Simulation summary

r2SCAN meta-GGA gives monoclinic Hf₃Pd₄Sb₄ (space group Pm, #6) a computed band gap of 0.00 eV.
r2SCAN meta-GGA gives hexagonal La₃Ir₂PtSn₃ (space group P6̄2m, #189) a nearest neighbours (Pt–Sn) of 2.84 Å, a nearest neighbours (Ir–Sn) of 2.88 Å and a nearest neighbours (La–Ir) of 3.10 Å.
r2SCAN meta-GGA gives tetragonal ordered Mg₀.₅Zn₀.₅Au (space group P4/mmm, #123) a mean Bader basin volume (Mg) of 5.4 Å³, a mean Bader basin volume (Au) of 24.0 Å³ and a mean Bader basin volume (Zn) of 12.5 Å³.
HSE06 hybrid DFT gives Ca2CuO2I (space group R-3m) a computed band gap of 3.55 eV.
r2SCAN meta-GGA predicts that AgTiS2 (space group P63/mmc) has a reflectance (450 nm) of 24 %, a reflectance (550 nm) of 28 %, a reflectance (633 nm) of 32 % and a reflectance (650 nm) of 32 %.
r2SCAN+rVV10 gives orthorhombic La₅PtSb₂ (space group Pbam, #55) a reflectance (450 nm) of 36 %, a reflectance (550 nm) of 40 %, a reflectance (633 nm) of 45 % and a reflectance (650 nm) of 45 %.
r2SCAN+rVV10 predicts that hexagonal GaBi₂ (space group P6/mmm, #191) has a band centre from the Fermi level (filled shells, Bi 6p) of -3.00 eV.
r2SCAN+rVV10 predicts that monoclinic NaErCl₄ (space group P2/c, #13) (remark: 4f levels left out) has a gap slope with pressure of -74.8 meV/GPa, a computed gap slope with log volume of 1.82 eV, a computed least direct gap slope with log volume of 1.62 eV and a hydrostatic bulk modulus of 24.3 GPa.
r2SCAN meta-GGA gives CaSc2Ni2 (space group P4/mbm) an interband ε2 (3 eV) of 12 and an interband ε2 (5 eV) of 5.4.
r2SCAN meta-GGA predicts that cubic YMgCuGa (space group F4̄3m, #216) has a nearest neighbours (Mg–Cu) of 2.91 Å, a nearest neighbours (Y–Cu) of 2.91 Å and a nearest neighbours (Y–Ga) of 2.91 Å.
r2SCAN+rVV10 predicts that triclinic TlRuBrCl₆ (space group P1, #1) has a net moment of 0.00 μB per atom.
r2SCAN meta-GGA predicts that monoclinic Sc₆Sb₂As₃Te (space group C2/m, #12) (remark: metallic, and in good metals electrons carry most of the heat) has a bulk over shear modulus of 1.55, a longitudinal sound speed of 5.34 km/s, a transverse sound speed of 3.14 km/s, a mean sound speed of 3.48 km/s, a Debye temperature of 365 K and a minimum lattice thermal conductivity of 0.80 W/(m K).
r2SCAN meta-GGA predicts that WMo6 (space group I4/mmm) has a field gradient Vzz (W) of -1.10 ×10²¹ V/m² and a field gradient's asymmetry (W) of 0.00.
r2SCAN meta-GGA predicts that orthorhombic Mg₂Pt₃Al₅ (space group Cmc2₁, #36) has a volume of 16.6 Å³ per atom.
r2SCAN meta-GGA gives trigonal AcAlTeO₆ (space group P3̄1c, #163) a field gradient Vzz (Te) of 1.41 ×10²¹ V/m², a field gradient's asymmetry (Te) of 0.00, a field gradient Vzz (O) of 9.89 ×10²¹ V/m², a field gradient's asymmetry (O) of 0.27, a quadrupole coupling size (O) of 6.12 MHz and a highest NQR line (O) of 1.81 MHz.
r2SCAN+U gives monoclinic Na₃Ni₂PdO₆ (space group C2/m, #12) an energy of formation of -1.33 eV per atom.
r2SCAN meta-GGA gives hexagonal La₃CoGa₅ (space group P6̄2m, #189) a volume of 22.0 Å³ per atom.
r2SCAN+rVV10 predicts that monoclinic C₄HN₇O₃ (space group P2₁/c, #14) has a volume of 12.0 Å³ per atom. Experimentally, it has a volume of 12.90 Å³/atom (298 K, diffraction).
r2SCAN meta-GGA gives tetragonal NiRhSn (space group P4/nmm, #129) an electrons per atom (filled shells, Ni 3d) of 8.9, a band centre from the Fermi level (filled shells, Ni 3d) of -1.58 eV, an electrons per atom (filled shells, Rh 4d) of 8.5, a band centre from the Fermi level (filled shells, Rh 4d) of -2.23 eV, an electrons per atom (filled shells, Sn 5s) of 1.4 and a band centre from the Fermi level (filled shells, Sn 5s) of -8.34 eV.
r2SCAN+rVV10 shifted to the HSE06 gap gives orthorhombic BaIn₂ThCl₈ (space group Pmmm, #47) an onset of direct absorption at 1 per μm of 3.64 eV, a computed onset above band gap of 0.07 eV, an onset of direct absorption at 10 per μm of 3.85 eV, a direct absorption at 589 nm of 0.00 per μm and an efficiency of an ideal solar cell 0.5 μm thick by direct absorption of 0.8 %.
r2SCAN+rVV10 predicts that TlCoS4 (space group P-1) has a nearest neighbours (S–S) of 2.05 Å, a nearest neighbours (Co–S) of 2.21 Å and a nearest neighbours (Tl–S) of 3.01 Å.
r2SCAN meta-GGA gives tetragonal Sr₂PdCu₄Si₃ (space group P4̄m2, #115) a resistivity times mean free path along worst axis of 38.5 ×10⁻¹⁶ Ω m².
r2SCAN meta-GGA gives Ca2NiCoN2 (space group Pmmm) a hole mass (along b) of 1.1 m_e, a hole mass (along c) of 2.7 m_e and a hole mass (along a) of 17 m_e.
r2SCAN meta-GGA predicts that cubic LaPd₃Se₄ (space group Pm3̄n, #223) has a mean Bader charge (La) of 1.85 e, a mean Bader charge (Pd) of 0.15 e and a mean Bader charge (Se) of -0.57 e.